Calculated properties

IrGe (Pnma) / optB88-vdW / density of states within about 0.4 eV of the Fermi level: 0.510 states/eV per atom
ordered In0.2Al0.8P (I-4) / HISS+SOC / calculated smallest direct gap: 3.125 eV
Ca2Rh3As (calcium rhodium arsenide) (R-3m), +0.5% biaxial strain in the (0001) plane / PET-OMAD-S (machine-learned potential) / energy relative to the unstrained cell: 0.580 meV/atom / mean in-plane stress, positive in tension: 1.075 GPa
hcp Ru (P63/mmc) / r2SCAN meta-GGA / lattice constant a: 2.709 Å / lattice constant c: 4.264 Å / density: 12.39 g/cm³ / mean distance to the nearest neighbour: 2.644 Å; vs experiment: a = 2.704, c = 4.278 Å (powder, X-ray diffraction), density = 12.2 g/cm³ (hexagonal close packed)
Zr3Sc3Ru2Rh4 intermetallic (I4/mmm) / r2SCAN meta-GGA / bulk modulus: 167 GPa
InMn2SbO6 (R3), on the lattice of Mg2InSbO6 / TASK / magnetic moment: 1.00 μB per atom
CaK2H3F (Immm), +1% biaxial strain in the (001) plane, other dimensions held / HSE06+BSE / binding energy of the lowest direct exciton: 1.192 eV / energy of the lowest bright exciton: 3.308 eV / refractive index at 589 nm with excitons: 1.877
LiNa2CuO2 (lithium sodium copper oxide) (I4/mmm) / DFT-LDA / calculated band gap: 1.70 eV
AlInZnSe3Te (P1) / GGA-PBEsol (remark: without LO-TO splitting) / highest zone-center phonon: 349 cm⁻¹
HfV2C (hafnium vanadium carbide) (Cmmm) / MACE-MPA-0 (machine-learned potential) / bulk modulus: 151 GPa
PtTe2 (platinum telluride) (P-3m1), -1.6% biaxial strain in the (0001) plane / rSCAN / density of states within about 0.2 eV of the Fermi level: 0.365 states/eV per atom / mean Fermi velocity: 5.043 10⁵ m/s / energy relative to the unstrained cell: 6.140 meV/atom / mean in-plane stress, positive in tension: -2.368 GPa
Rb2CaCd2Te4 (rubidium calcium cadmium telluride) (C2/m) / HSE06 hybrid DFT / calculated band gap: 2.18 eV